First-principles data

At the MACE-MPA-0 (machine-learned potential) level, SrTaO3 [Pm-3m] (on the lattice of BaTaO3) shows a shear modulus (Hill average) of 58.49 GPa, a Young's modulus (Hill average) of 153.7 GPa, an elastic constant C11 of 262.2 GPa, an elastic constant C12 of 75.32 GPa, an elastic constant C44 of 42.33 GPa and a Poisson's ratio (Hill average) of 0.314.
At the SevenNet-l3i5 (machine-learned potential) level, Al$_8$NiCuW$_2$ [P4/mmm] shows a shear modulus (Hill average) of 49.69 GPa, a Young's modulus (Hill average) of 130.2 GPa, an elastic constant C11 of 146.4 GPa, an elastic constant C12 of 108.5 GPa, an elastic constant C13 of 79.23 GPa and an elastic constant C33 of 204.2 GPa.
At the PET-MAD-S 1.6+D3(BJ) (machine-learned potential) level, β-mercury(II) sulfide shows a shear modulus (Hill average) of 10.47 GPa, a Young's modulus (Hill average) of 29.58 GPa, an elastic constant C11 of 63.00 GPa, an elastic constant C12 of 53.27 GPa, an elastic constant C44 of 17.38 GPa and a Poisson's ratio (Hill average) of 0.413. When it is measured, the C11 is 81.3 GPa (cubic), the C12 is 62.2 GPa (β, 300 K) and the C44 is 26.4 GPa (β, 300 K).
At the GGA-PBE level, Pb$_2$SrBaO$_6$ [P4/mmm] shows a shear modulus (Hill average) of 53.53 GPa, a Young's modulus (Hill average) of 136.4 GPa, an elastic constant C11 of 205.5 GPa, an elastic constant C12 of 49.27 GPa, an elastic constant C13 of 47.73 GPa and an elastic constant C33 of 206.1 GPa.
According to PET-OMat-S (machine-learned potential), PbSi2Ge3 [P3m1] has a shear modulus (Hill average) of 28.94 GPa, a Young's modulus (Hill average) of 73.36 GPa, an elastic constant C11 of 91.86 GPa, an elastic constant C12 of 28.62 GPa, an elastic constant C13 of 33.87 GPa and an elastic constant C33 of 97.44 GPa.
At the PBE+SOC level, cubic caesium tin chloride [Pm-3m] shows a shear modulus (Hill average) of 9.77 GPa, a Young's modulus (Hill average) of 25.64 GPa, an elastic constant C11 of 49.22 GPa, an elastic constant C12 of 9.51 GPa and an elastic constant C44 of 5.82 GPa.
According to SevenNet-l3i5 (machine-learned potential), In3AlGaN2P3 [#8] has a shear modulus (Hill average) of 31.00 GPa and a Young's modulus (Hill average) of 82.84 GPa.
According to PET-OMat-S (machine-learned potential), Pb$_2$Sn$_2$CGe$_3$ [R3m] has a shear modulus (Hill average) of 21.27 GPa, a Young's modulus (Hill average) of 55.11 GPa, an elastic constant C11 of 75.57 GPa, an elastic constant C12 of 32.85 GPa, an elastic constant C13 of 24.97 GPa and an elastic constant C33 of 87.01 GPa.
According to EAM (force field), Co2PdNi [P21/m] has a shear modulus (Hill average) of 54.57 GPa, a Young's modulus (Hill average) of 148.0 GPa, a Poisson's ratio (Hill average) of 0.356, a longitudinal speed of sound in a polycrystal of 5.019 km/s, a transverse speed of sound in a polycrystal of 2.376 km/s and an elastic Debye temperature of 346.2 K.
At the SevenNet-0 (machine-learned potential) level, Zr$_2$N$_2$O [I4/mmm] shows a shear modulus (Hill average) of 27.46 GPa, a Young's modulus (Hill average) of 77.02 GPa, a highest zone-centre vibration of the computed cell of 755.2 cm⁻¹, a Poisson's ratio (Hill average) of 0.403, a longitudinal speed of sound in a polycrystal of 6.396 km/s and a transverse speed of sound in a polycrystal of 2.583 km/s.
According to MACE-MPA-0 (machine-learned potential), gallium antimonate [P3$_1$21] has a shear modulus (Hill average) of 12.30 GPa, a Young's modulus (Hill average) of 31.65 GPa, an elastic constant C11 of 33.35 GPa, an elastic constant C12 of 16.54 GPa, an elastic constant C13 of 17.11 GPa and an elastic constant C33 of 63.16 GPa.
At the PBE+D3(BJ) level, Al$_4$TeSe$_2$S [P3m1] (on the lattice of Ga4TeSe2S) shows a shear modulus (Hill average) of 20.70 GPa, a Young's modulus (Hill average) of 51.62 GPa, an elastic constant C11 of 86.38 GPa, an elastic constant C12 of 23.79 GPa and an elastic constant C13 of 14.51 GPa.
According to SevenNet-0 (machine-learned potential), rock salt germanium(II) sulfide [Fm-3m] has a shear modulus (Hill average) of 26.77 GPa, a Young's modulus (Hill average) of 69.11 GPa, an elastic constant C11 of 167.6 GPa, an elastic constant C12 of -1.14 GPa and an elastic constant C44 of 9.19 GPa.
According to GGA-PBEsol, yttrium(III) fluoride [Pm-3m] has a shear modulus (Hill average) of 30.15 GPa, a Young's modulus (Hill average) of 80.15 GPa, an elastic constant C11 of 209.7 GPa, an elastic constant C12 of 12.33 GPa and an elastic constant C44 of 9.63 GPa.
At the SevenNet-0 (machine-learned potential) level, Ba$_2$OBr$_2$ [Cmmm] shows a shear modulus (Hill average) of 12.38 GPa, a Young's modulus (Hill average) of 32.74 GPa, a Poisson's ratio (Hill average) of 0.322, a longitudinal speed of sound in a polycrystal of 3.166 km/s, a transverse speed of sound in a polycrystal of 1.622 km/s and an elastic Debye temperature of 170.8 K.
According to Stillinger-Weber (force field), Cd$_2$SSe [P3m1] has a shear modulus (Hill average) of 35.97 GPa, a Young's modulus (Hill average) of 89.22 GPa, an elastic constant C11 of 107.1 GPa, an elastic constant C12 of 34.42 GPa, an elastic constant C13 of 30.06 GPa and an elastic constant C33 of 111.5 GPa.
At the PET-OMAD-S+D3(BJ) (machine-learned potential) level, Al$_3$In$_4$ScN$_8$ [Pm] shows a shear modulus (Hill average) of 60.19 GPa, a Young's modulus (Hill average) of 160.5 GPa, a Poisson's ratio (Hill average) of 0.333, a longitudinal speed of sound in a polycrystal of 6.603 km/s, a transverse speed of sound in a polycrystal of 3.302 km/s and an elastic Debye temperature of 467.7 K.
At the AM05 level, GaN [P63/mmc] shows a shear modulus (Hill average) of 89.41 GPa, a Young's modulus (Hill average) of 226.1 GPa, an energy relative to the wurtzite structure of 233.0 meV/atom, a Poisson's ratio (Hill average) of 0.264 and a longitudinal speed of sound in a polycrystal of 6.704 km/s. Experimentally, GaN (P63mc) has a Young's modulus of 295 GPa (nanoindentation), a Poisson's ratio of 0.183 (298 K) and a longitudinal speed of sound of 7.8 km/s (from the single-crystal elastic constants). Experimentally, GaN (wurtzite, P63mc) has a shear modulus of 121 GPa (single crystal, indentation).
At the PET-OMAD-S+D3(BJ) (machine-learned potential) level, AsSbSe$_3$ [R3m] shows a shear modulus (Hill average) of 28.84 GPa, a Young's modulus (Hill average) of 73.23 GPa, an elastic constant C11 of 106.9 GPa, an elastic constant C12 of 31.49 GPa, an elastic constant C13 of 36.74 GPa and an elastic constant C33 of 64.33 GPa.
According to PET-OMat-S (machine-learned potential), face-centered cubic elemental rhodium has a shear modulus (Hill average) of 141.7 GPa, a Young's modulus (Hill average) of 356.1 GPa, an elastic constant C11 of 389.1 GPa, an elastic constant C12 of 170.8 GPa and an elastic constant C44 of 168.8 GPa. In experiments on Rh (Fm-3m), the shear modulus is 150 GPa (298 K), the Young's modulus is 386 GPa (fcc), the C11 is 412.6 GPa (single crystal, 300 K), the C12 is 193.5 GPa (single crystal, 300 K) and the C44 is 184 GPa (fcc, 300 K).
At the GGA-PBEsol level, In2AlSb3 [Imm2] shows a shear modulus (Hill average) of 23.34 GPa, a Young's modulus (Hill average) of 59.92 GPa, a Poisson's ratio (Hill average) of 0.283, a Vickers hardness (empirical estimate) of 3.525 GPa and a longitudinal speed of sound in a polycrystal of 3.826 km/s.
At the PET-MAD-S 1.6 (machine-learned potential) level, Sn$_2$CdAg$_5$ [Pmm2] shows a shear modulus (Hill average) of 19.23 GPa and a Young's modulus (Hill average) of 53.12 GPa.
At the PET-OMat-S (machine-learned potential) level, CrVF6Cl2 [Fm-3m] shows a shear modulus (Hill average) of 19.49 GPa, a Young's modulus (Hill average) of 54.96 GPa, an elastic constant C11 of 135.3 GPa, an elastic constant C12 of 84.93 GPa and an elastic constant C44 of 16.40 GPa.
According to GGA-PBEsol, Mg$_2$SeTe [R3m] has a shear modulus (Hill average) of 13.14 GPa, a Young's modulus (Hill average) of 35.59 GPa, an elastic constant C11 of 62.33 GPa, an elastic constant C12 of 31.36 GPa and an elastic constant C13 of 27.99 GPa.